Simulation summary

Within DFT-LDA, rock-salt yttrium(III) phosphide (space group Fm-3m) is found to have a volume of 21.5 A^3/atom. As measured, YP (Fm-3m) has a volume of 22.57 Å³/atom (diffraction).
Within PET-OMat-S (machine-learned potential), silver selenogallate (AgGaSe2) (space group Ama2) is found to have a volume of 26.2 A^3/atom. Experiment gives AgGaSe2 (I-42d) a volume of 24.26 Å³/atom (diffraction).
Sc2InAl3N6 (space group Cm) (-1.5% biaxial strain in the (001) plane) was studied in DFT (PBEsol), where its volume equals 9.9 A^3/atom.
Within MACE-MPA-0+D3(BJ) (machine-learned potential), LaLuS3 (space group P21/m) is found to have a volume of 24.7 A^3/atom.
CaF2-type cobalt disilicide was studied in PW91, where its volume equals 12.9 A^3/atom. In the lab, CoSi2 (Fm-3m) shows a volume of 12.87 Å³/atom (diffraction).
Cd3ZnSe4 (space group Cm) was studied in MACE-MPA-0 (machine-learned potential), where its volume equals 28.5 A^3/atom.
rock-salt gallium mononitride (space group Fm-3m) was studied in r²SCAN+SOC, where its volume equals 9.4 A^3/atom. Experiment gives GaN (P63mc) a volume of 11.52 Å³/atom (diffraction).
ilmenite-type magnesium metagermanate (space group R-3) (under 3 GPa) was studied in PET-OMat-S (machine-learned potential), where its volume equals 9.9 A^3/atom. Experiment gives MgGeO3 (R-3) at ambient pressure a volume of 9.67 Å³/atom (diffraction).
ScYO3 (space group P3m1) was studied in DFT (PBE), where its volume equals 12.6 A^3/atom.
Within MACE-MPA-0 (machine-learned potential), copper aluminium ditelluride (CuAlTe2) (space group P3m1) (under 2 GPa) is found to have a volume of 27.1 A^3/atom.
Within DFT (PBE), gamma-trisilicon tetranitride (space group Fd-3m) is found to have a volume of 8.4 A^3/atom. Experimentally, Si3N4 (P63/m) has a volume of 10.39 Å³/atom (200 K, diffraction).
AuCu9In2 (space group Cmmm) (under 6 GPa) was studied in DFT (PBE), where its volume equals 13.5 A^3/atom.
InAlN2 (space group P3m1) (+1% biaxial strain in the (10-10) plane) was studied in DFT (PBEsol), where its volume equals 13.1 A^3/atom.
In2Ga6Se5S3 (space group P3m1) (uniaxial strain ∥ [11-20]: -1.6%) was studied in SevenNet-0+D3(BJ) (machine-learned potential), where its volume equals 24.6 A^3/atom.
rock-salt ScSb (space group Fm-3m) was studied in RPBE, where its volume equals 26.3 A^3/atom. When ScSb (Fm-3m) is measured, the volume is 24.87 Å³/atom (diffraction).
NiCr2S2O10 (space group P-1) was studied in PBE+U, where its volume equals 11.9 A^3/atom.
W2MoSi6 (space group C222) (uniaxial strain ∥ [001]: -0.5%) was studied in DFT (PBE), where its volume equals 13.6 A^3/atom.
Within PBE+U, K2FeSn2O6 (space group C2221) is found to have a volume of 19.7 A^3/atom.
Within DFT (PBEsol), ZnHgS2 (space group P-4m2) is found to have a volume of 22.1 A^3/atom.
Co2NiCu (space group Imm2) was studied in MACE-MPA-0 (machine-learned potential), where its volume equals 11.2 A^3/atom.
Within rSCAN, TaRu2Co (space group P4/mmm) is found to have a volume of 13.6 A^3/atom.
Within PET-OMAD-S (machine-learned potential), Hf3Zr2N5 (space group Immm) is found to have a volume of 11.5 A^3/atom.
Within DFT-LDA, rock-salt cerium monosulfide is found to have a volume of 21.6 A^3/atom. When it is measured, the volume is 24.11 Å³/atom (diffraction).
Within PET-OMat-S (machine-learned potential), HfO2 (space group P42/nmc) (-1% biaxial strain in the (001) plane) is found to have a volume of 11.1 A^3/atom. Measurements on unstrained HfO2 (P21/c) find a volume of 11.53 Å³/atom (diffraction).
Within DFT (PBEsol), Mn2AgAl (space group P4/mmm) (spins alternating (100) planes) is found to have a volume of 14.0 A^3/atom.
LiAg2Ge (space group Fm-3m) was studied in PET-OMat-S (machine-learned potential), where its volume equals 16.7 A^3/atom. Measurements on LiAg2Ge (Fm-3m) find a volume of 15.82 Å³/atom (diffraction).
Within DFT (PBE), Pb2ZrTiO6 (space group Pmm2) (-2% uniaxial strain along [001]) is found to have a volume of 14.2 A^3/atom.
Within MACE-MPA-0 (machine-learned potential), MgTaNbO6 (space group P-421m) (uniaxial strain ∥ [001]: -0.8%) is found to have a volume of 11.8 A^3/atom.
ε-FeSi-type nickel monosilicide was studied in DFT-LDA, where its volume equals 10.9 A^3/atom. In the lab, NiSi (Pnma) shows a volume of 12.09 Å³/atom (diffraction).
Within GFN1-xTB (tight binding), Bi2TeSe (space group P3m1) is found to have a volume of 28.7 A^3/atom.
Within PET-OMat-S+D3(BJ) (machine-learned potential), TaNbP2 (space group Imm2) (biaxially strained by +3% in the (100) plane) is found to have a volume of 16.1 A^3/atom.
HfTa2NbC4 (space group R3m) was studied in r2SCAN meta-GGA, where its volume equals 11.5 A^3/atom.